Computed values

r2SCAN predicts that Mn3Rh [I4/mmm, #139] has a real relative permittivity (n² − k²) at 633 nm of 3.2 and an imaginary part of the dielectric function at 633 nm of 30.
r2SCAN predicts that LiPuRuRh [F-43m, #216] has a Pu spin moment magnitude (with SOC) of 4.08 Bohr magnetons, a Ru spin moment magnitude (with SOC) of 0.63 Bohr magnetons, a Rh spin moment magnitude (with SOC) of 0.30 Bohr magnetons and a total spin moment (SOC included) of 3.78 μB per formula unit.
r2SCAN+rVV10 predicts that KPrGeS4 [P21, #4] (remark: 4f levels left out) has a theoretical minimum direct energy gap of 2.81 eV.
r2SCAN gives SmPd2Ga2 [I4/mmm, #139] a cell volume per atom of 18.6 A^3/atom. In experiments on SmPd2Ga2 (I4/mmm), the volume is 18.52 Å³/atom (298 K, diffraction).
r2SCAN+U predicts that WMo2O6 [P42/mnm] has a total magnetic moment per atom of 0.00 μB per atom.
r2SCAN gives La3YIr8 [R3m, #160] a bare conduction-electron plasma energy Ep of 2.43 eV, a lowest plasmon energy ħω_pl of 12.69 eV, a plasmonic quality factor −ε1/ε2 at 633 nm of 0.56, a solar absorptance of an opaque sample of 35 %, a visible light transmittance of a 10 nm film of 18 % and a spectral width of the hyperbolic regime of 0.00 eV.
r2SCAN+rVV10 predicts that K2MnHf2Se6 [C2/m, #12] has a b-axis hole effective mass of 1.6 m₀ and a hole effective mass along the a axis of 2.9 m₀.
r2SCAN+rVV10 predicts that Ca3PdSb2 [Pnma, #62] has a cell volume per atom of 27.4 A^3/atom.
r2SCAN gives NbRh2Pt [P4/mmm, #123] a color coordinate L* of 83, a colour parameter a* of 1, a CIELAB b* of -2 and a C* (CIELAB color) of 3.
r2SCAN gives Y3CoAl3Ge2 [P-62m, #189] a zz component of the Y electric-field-gradient tensor in its principal axis system of 1.68 ×10²¹ V/m², a ηQ(Y) of 0.62, a zz component of the Co electric-field-gradient tensor in its principal axis system of 4.26 ×10²¹ V/m², a ηQ(Co) of 0.00, a Co quadrupolar coupling magnitude of 43.3 MHz and a highest zero-field quadrupole resonance frequency of the Co nuclei of 9.28 MHz.
r2SCAN gives MgGe(SO4)3 [R3c, #161] a zz component of the Mg electric-field-gradient tensor in its principal axis system of 0.033 ×10²¹ V/m², a ηQ(Mg) of 0.00, a Mg quadrupolar coupling magnitude of 0.159 MHz, a highest zero-field quadrupole resonance frequency of the Mg nuclei of 0.048 MHz, a zz component of the Ge electric-field-gradient tensor in its principal axis system of -0.92 ×10²¹ V/m² and a ηQ(Ge) of 0.00.
r2SCAN predicts that Cu2MgSiS4 [Pmn21, #31] has an effective electron mass in the a direction of 0.26 m₀, an electron mass parallel to the c-axis of 0.29 m₀ and a me* along b of 0.36 m₀.
r2SCAN gives Pd8Al2Ge [Immm] an unscreened plasma frequency of 4.69 eV, an rms electron group velocity at EF of 6.02 ×10⁵ m/s, a bulk resistivity × electron mean free path of 14.2 ×10⁻¹⁶ Ω m², a smallest intraband plasma frequency of 4.23 eV, a maximum Drude plasma frequency of 4.98 eV and a ρλ product along the best axis of 12.6 ×10⁻¹⁶ Ω m².
r2SCAN gives Zr3RhAl3Ge2 [P-62m, #189] a color coordinate L* of 76, a colour parameter a* of 3, a CIELAB b* of 2 and a C* (CIELAB color) of 4.
r2SCAN gives La2MgRh3Ge4 [P-4m2, #115] an imaginary part of the dielectric constant due to interband transitions at 3 eV of 9.5 and an imaginary part of the dielectric constant due to interband transitions at 5 eV of 7.7.
r2SCAN gives Pd2Cu3Ga8 [Cmmm] a shortest Pd–Ga bond length of 2.48 angstrom and a shortest Cu–Ga bond length of 2.57 angstrom.
r2SCAN predicts that LaBiScO2 [Cmcm, #63] has a La 5d electron count per atom (filled states) of 1.5, a centroid of the occupied La 5d PDOS (EF = 0) of -4.38 eV, a La 4f electron count per atom (filled states) of 0.2, a centroid of the occupied La 4f PDOS (EF = 0) of -3.51 eV, a Bi 6s electron count per atom (filled states) of 1.8 and a centroid of the occupied Bi 6s PDOS (EF = 0) of -10.57 eV.
r2SCAN predicts that MgIrZnSi [P-3m1] has an average Bader charge of Mg of 1.58 e, an average Bader charge of Ir of -2.83 e, an average Bader charge of Zn of 0.43 e and an average Bader charge of Si of 0.82 e.
r2SCAN predicts that Sr2MgZn3Al4 [P-4m2, #115] has a color coordinate L* of 80, a colour parameter a* of 3, a CIELAB b* of 1 and a C* (CIELAB color) of 3.
r2SCAN+U+rVV10 predicts that chromium oxyhydroxide (CrO(OH)) [R3m, #160] has a cell volume per atom of 8.6 A^3/atom. Experiment gives it a volume of 8.56 Å³/atom (300 K, diffraction).
r2SCAN gives Ti3Mn2Fe [P4/mmm] a position of the reflectivity dip of 570 nm and a reflectivity at the dip wavelength of 46 %.
r2SCAN gives GdAuSn [P63mc, #186] a DOS(EF) of 0.12 per eV per atom.
HSE06 gives Mg5Al2Sb6 [Pbam, #55] a theoretical energy band gap of 0.00 eV.
r2SCAN gives Ba2MgSbO6 [R-3m] a N(EF) with SOC of 0.44 per eV per atom.